Compound & Symmetry & Case & Functional & Result & experiment \\
\hline
rhombohedral cobalt(II) carbonate & R$\bar{3}$c, no. 167 & - & r²SCAN+U+rVV10 & mass density 4.27 g/cm3; formation energy with respect to competing phases -169 meV atom⁻¹ & density 4.13 g/cm³ (sphaerocobaltite) \\
orthorhombic CaPdSn$_2$ & Cmcm, no. 63 & - & DFT-r2SCAN & net magnetic moment μ 0.00 μ_B/atom & - \\
monoclinic NaAgF$_3$ & Cc, no. 9 & - & DFT-r2SCAN & net magnetic moment μ 0.00 μ_B/atom & - \\
tetragonal BaSrSnO$_4$ & P4/nmm, no. 129 & - & DFT-HSE06 & formation energy -2.41 eV/atom & - \\
rhombohedral lead hafnate & R3c, no. 161 & - & r²SCAN+rVV10 & V/N 14.0 A^3/atom & PbHfO3 (Pbam): volume 13.97 Å³/atom (diffraction) \\
tetragonal BiPdO$_2$Br & I4mm, no. 107 & - & r²SCAN+rVV10 & V/N 17.8 A^3/atom & - \\
orthorhombic Sc$_5$NiSi$_2$ & Amm2, no. 38 & - & DFT-r2SCAN & V/N 19.4 A^3/atom & - \\
Cs2LiRuO4 & Cmc21 & - & DFT-r2SCAN & largest atomic magnetic moment 1.29 μB; μ$_{0M}$ 0.22 T & - \\
tetragonal ScRe & P4/nmm, no. 129 & spin polarization neglected & DFT-r2SCAN & shear elastic modulus 62 GPa; tensile modulus 156 GPa & - \\
monoclinic tantalum mononitride & C2/m, no. 12 & spin polarization neglected & DFT-r2SCAN & V/N 11.9 A^3/atom & TaN (P6/mmm): volume 11.31 Å³/atom (diffraction) \\
Sc2S3 & R3 & no spin & DFT-r2SCAN & formation energy -2.14 eV/atom & Sc2S3 (Fddd): formation enthalpy -1171.5 kJ/mol (298 K) \\
RbGdTe4 & P4/nbm & - & r²SCAN+rVV10 & mass density 5.89 g/cm3; formation energy with respect to competing phases -11 meV atom⁻¹; E$_{coh}$ per atom 3.63 eV/atom & - \\
orthorhombic K$_2$PtP$_2$ & Cmcm, no. 63 & gap: HSE06, wavelength: 589, thickness: 500 & r²SCAN+rVV10 & calculated Kane energy at the minimum direct band gap 0.00 eV & - \\
cubic ZrPdAgIn & F$\bar{4}$3m, no. 216 & - & DFT-r2SCAN & V/N 18.5 A^3/atom & - \\
tetragonal lead monoxide & P4/nmm, no. 129 & - & rev-vdW-DF2 & net magnetic moment μ 0.00 μ_B/atom & - \\
orthorhombic cesium lead tribromide & Cmcm, no. 63 & - & HSEsol & formation energy -1.33 eV/atom & - \\